Computed values

Ni1 Si4 Ti3 in No. 6 by PET-OMat-S (machine-learned potential) -> V/N 14 Å3/atom
Hf1 S4 Ti1 in No. 166 by MACE-MPA-0 (machine-learned potential) -> V/N 17 Å3/atom
Li1 Tl1 in No. 227 by DFT-PBEsol -> V/N 21 Å3/atom; vs measured: Li1 Tl1 (Pm-3m): volume = 20.32 Å³/atom (diffraction)
Cs1 K1 in No. 221, (001) biaxial strain, ε = -1% by LAK -> V/N 94 Å3/atom
Bi1 Hg1 I1 Zn1 in No. 156 by PET-OMat-S (machine-learned potential) -> V/N 38 Å3/atom
InAlSb2 in P3m1, +0.5% biaxial strain in the (0001) plane by DFT-PBEsol -> V/N 32 Å3/atom
Mg2 O6 Si1 Ti1 in No. 146, (10-10) biaxial strain, ε = +1.6% by PET-MAD-S 1.6 (machine-learned potential) -> V/N 10 Å3/atom
Ge1 O8 Si3 in No. 12 by MACE-MPA-0 (machine-learned potential) -> V/N 8 Å3/atom